DFT (PBEsol) gives Cr5Al8 (space group No. 160) a density of states within about 0.4 eV of the Fermi level of 0.841 states/eV per atom, a spin polarisation near the Fermi level of 0.08 % and a largest spin moment on one atom of 0.812 μB.
HSE12s gives the (100) surface of Fe2Pd6Ag (space group C2/m) (8.1 Å film) a work function of 4.41 eV.
DFT (PBEsol) predicts that WTiO4 (space group P21) has a lowest optical phonon at the zone centre (negative if imaginary) of 144.9 cm⁻¹.
HSE06 hybrid DFT gives a neutral Zn vacancy (3-fold site) in Zn2GeSiN4 (space group Pm) (32-atom cell) a calculated widest gap near the Fermi level of 2.039 eV and a calculated gap between filled and empty levels of 0.168 eV.
r2SCAN+D3(BJ) gives V_{Ga}^0 (site 3 of 3) in ordered Ga0.375Al0.625P0.625As0.375 (space group No. 8) (32 atoms per supercell, pure elements as reference) (remark: doubtful: it includes the strain energy of another functional's geometry) a formation energy of 4.23 eV.
r2SCAN meta-GGA gives the TiCo2Al3 (1 1 0) surface (space group No. 123) (d_slab = 4.0 Å) a work function of 4.48 eV.
r2SCAN+D3(BJ) predicts that a neutral Nb-on-Te antisite in NbTeBr3 (space group P2/c) (40-atom cell) has a net spin moment of the cell of 1 μB and a largest spin moment on one atom of 0.733 μB.
Experiment gives ZnO (phase not stated) a band gap of 3.4 eV (bulk, experimental value). r2SCAN-L predicts that ZnO (space group Pnma) has a calculated band gap of 0.96 eV.
HSE06 hybrid DFT predicts that VMoSb4 (space group No. 8) has a density of states within about 0.4 eV of the Fermi level of 0.311 states/eV per atom.
Experimentally, undoped CdSnP2 (I-42d) has a band gap of 1.17 eV. HSE06 hybrid DFT predicts that Au_{Cd} in CdSnP2 chalcopyrite (substituted fraction x = 1/8) has a calculated widest gap near the Fermi level of 0.911 eV and a calculated gap between filled and empty levels of 0.000 eV.
r2SCAN meta-GGA gives the CoCuInBi (1 1 0) surface (space group No. 26) (d_slab = 16.1 Å) a density of states within about 0.2 eV of the Fermi level of 0.454 states/eV per atom, a spin polarisation near the Fermi level of -26.36 % and a largest spin moment on one atom of 1.623 μB.
r2SCAN meta-GGA predicts that V_{Au}^0 (site 1 of 5) in Mg2Au9 (space group No. 2) (calculated in a cell of 33 atoms) has a density of states within about 0.4 eV of the Fermi level of 0.261 states/eV per atom.
HSE06 hybrid DFT gives the Mg2CuAl (1 1 0) surface (space group No. 99) (d_slab = 8.5 Å) a density of states within about 0.2 eV of the Fermi level of 0.305 states/eV per atom.
HSE06 hybrid DFT gives ordered Mg0.5Hg0.5Te (space group No. 156) a calculated widest gap near the Fermi level of 0.975 eV and a calculated gap between filled and empty levels of 0.975 eV.
HSE12s gives Ti4Rh3 (space group No. 148) a density of states within about 0.4 eV of the Fermi level of 0.771 states/eV per atom.
r2SCAN+rVV10 gives a freestanding sheet of SnPS3 (space group No. 148) (3L) an ionization energy of 5.85 eV.